Computed values

- Sc₂Si₄O₁₁ (P-1), pressurized to 1.5 GPa: G0W0+BSE binding energy of the lowest zero-momentum exciton 1.681 eV, lowest bright exciton energy 6.369 eV, BSE refractive index at 589 nm 1.614
- Ta3Zr2Fe2 (C2/m), +1.2% biaxial strain in the (001) plane: vdW-DF2 N(E) within ~0.2 eV of E_F 0.977 states/eV per atom
- Hf₃Si₅Ge (C2): PBEsol incompressibility 145 GPa
- Sn3SSe3Te2 (P3m1), P3m1 order with 25% unlike pairs: r2SCAN+D3(BJ) average volume per atom 28 A^3/atom
- CaNaSb (F-43m): PBEsol average volume per atom 33 A^3/atom
- GaCrMoC (P-3m1): r2SCAN+rVV10 average volume per atom 12 A^3/atom
- ScMnRh2 (P4/mmm): r2SCAN+SOC magnetic moment per atom 1.1 Bohr magnetons per atom
- Pt₃Co (C2/m), parallel spin alignment: PBEsol magnetic moment per atom 0.7 Bohr magnetons per atom; vs experimental value: Co0.25Pt0.75 (Pm-3m): saturation moment per atom 0.7 μB
- LuLa3O (Pm-3m): HSE06 elastic stiffness constant C33 80.80 GPa, elastic stiffness constant C44 39.09 GPa, Poisson's ratio (Voigt–Reuss–Hill average) 0.265, longitudinal sound velocity v_l (polycrystalline) 3.610 km s⁻¹, v_t (polycrystal) 2.042 km s⁻¹, Debye temperature (elastic) 223.3 K
- Cu2ZnCdGa2S6 (P1), -1.2% biaxial strain in the (001) plane: PBEsol harmonic average of the effective mass of holes over crystal directions 0.344 m_e, ΔE vs. the undeformed cell 2.760 meV per atom, mean in-plane stress σ_∥ (positive = tensile) -1.920 GPa
- IrCrHf₂ (P4/mmm): r2SCAN elastic stiffness constant C12 168.3 GPa, elastic stiffness constant C13 123.9 GPa, elastic stiffness constant C33 286.7 GPa, elastic stiffness constant C44 92.18 GPa, highest spin moment of any atom 1.696 μB, Poisson's ratio (Voigt–Reuss–Hill average) 0.323
- Ta₂MgB₆ (P6/mmm): GAM N(E) within ~0.2 eV of E_F 0.128 states/eV per atom, G_H 301.1 GPa, Young's modulus (Voigt–Reuss–Hill average) 678.1 GPa, elastic stiffness constant C11 713.2 GPa, elastic stiffness constant C12 73.06 GPa, elastic stiffness constant C13 147.4 GPa
- AgCd2GaO4 (C2): PBEsol energy relative to the ordered I-42m structure 17.77 meV per atom
- PdZr₃ (Pm-3n): TM average volume per atom 20 A^3/atom
- Sc6Bi2SbS3 (C2/m): r2SCAN mean distance d_avg of the 6 nearest atoms from the S site 2.657 Å
- Ga₄CoRuSc₃ (P-6): PBEsol average volume per atom 16 A^3/atom
- TbHO₂ (P2₁/m): TASK highest spin moment of any atom 5.823 μB; vs experimental value: ordered moment 8.02 μB (for Tb, 4.2 K, neutron powder diffraction)
- Mn₆CrTi₅ (Immm), pressurized to 5 GPa: r2SCAN d_max from Mn to its first coordination shell 3.035 Å, (V − V_0)/V_0 -2.261 %
- ZnAgY₄ (P4/mmm): vdW-DF-C09 average volume per atom 25 A^3/atom
- Hf₂GeSiO₈ (I-4): SCAN (remark: doubtful: it includes the strain energy of another functional's geometry) formation energy -3.2 eV/atom
- AuSr₂O₂I (R-3m): PBEsol (remark: without LO-TO splitting) top zone-centre optical mode 591 cm⁻¹
- KGeO₂H (Cmcm): LDA (remark: doubtful: it includes the strain energy of another functional's geometry) formation energy -1.1 eV/atom
- Fe₃Ti₅ (Cmmm): r2SCAN N(E) within ~0.2 eV of E_F 1.158 states/eV per atom, G_H 50.09 GPa, Young's modulus (Voigt–Reuss–Hill average) 136.8 GPa, Poisson's ratio (Voigt–Reuss–Hill average) 0.365, longitudinal sound velocity v_l (polycrystalline) 6.166 km s⁻¹, v_t (polycrystal) 2.841 km s⁻¹
- Li₄RbCsAs₂ (Pmm2): PBEsol Debye temperature (elastic) 216.9 K